First-principles data

| compound | symmetry | system | experiment | functional | volume [Å³/atom] |
|---|---|---|---|---|---|
| Ti3C2Ta | P63/mmc | - | - | r2SCAN+SOC | 13 |
| MoAl | Pmma | - | - | HSE06 | 15 |
| Cu$_{2}$ScLuO$_{2}$Se$_{2}$ | P4mm, tetragonal | - | - | MACE-MPA-0 (machine-learned potential) | 16 |
| TiSi$_{3}$C$_{4}$ | Amm2, orthorhombic | (001) in-plane biaxial strain of -1% | - | GFN1-xTB (tight binding) | 11 |
| Li$_{2}$Rb$_{2}$TeSe | Imma, orthorhombic | -1% [001] uniaxial strain | - | PBEsol | 29 |
| Cu2ZnGeTe4 | I-4 | - | - | revM06 | 28 |
| WTa$_{3}$Si$_{2}$ | Fmm2, orthorhombic | - | - | r²SCAN | 16 |
| LiScBa$_{2}$O$_{4}$ | P4/mmm, tetragonal | - | - | SCAN+rVV10 | 17 |
| ScRbTe$_{2}$ | P6$_{3}$/mmc, hexagonal | (0001) in-plane biaxial strain of -0.8% | - | MS2 | 34 |
| Sn$_{2}$Sc$_{6}$SiTe$_{3}$ | C2/m, monoclinic | at a pressure of 1.5 GPa | - | HSE06 | 24 |
| Cu$_{3}$AuCa$_{2}$ | Cm, monoclinic | - | - | r2SCAN+SOC | 19 |
| vanadium digermanide (VGe$_{2}$) | I4/mmm, tetragonal | - | - | r²SCAN | 14 |
| InHgPSe | R3m, rhombohedral | - | - | N12 | 27 |
| Zr$_{2}$TeSe$_{6}$ | C2/m, monoclinic | - | - | r2SCAN+rVV10 | 27 |
| ordered Hf$_{0.5}$Ti$_{0.5}$Te$_{2}$ | P2/m, monoclinic | at a pressure of 6 GPa | - | optB88-vdW | 26 |
| CaSc2Cu3 | P4/mmm | - | - | HSE06 | 19 |
| L12 Pt3Ag | Pm-3m | +2.4% biaxial strain in the (001) plane | unstrained Pt3Ag (Pm-3m): volume 14.83 Å³/atom (diffraction) | EAM (force field) | 15 |
| zinc-blende boron monophosphide | - | - | volume 11.68 Å³/atom (diffraction) | GFN1-xTB (tight binding) | 12 |
| dicopper telluride (Cu$_{2}$Te) | P6$_{3}$/mmc, hexagonal | - | - | LDA | 18 |
| NbAlMg$_{2}$O$_{6}$ | I4/m, tetragonal | - | - | r²SCAN | 10 |
| Ru$_{2}$ZrHfSb$_{2}$ | P$\bar{4}$m2, tetragonal | +1.2% [110] uniaxial strain | - | PBEsol | 21 |
| Ir2SnPb3 | Pn-3m | - | - | LDA | 23 |
| Zn$_{2}$HgMgSe$_{4}$ | P$\bar{4}$m2, tetragonal | (001) in-plane biaxial strain of -3% | - | r2SCAN+SOC | 25 |
| Cd2SnGeAs4 | I-4 | - | - | PBEsol | 26 |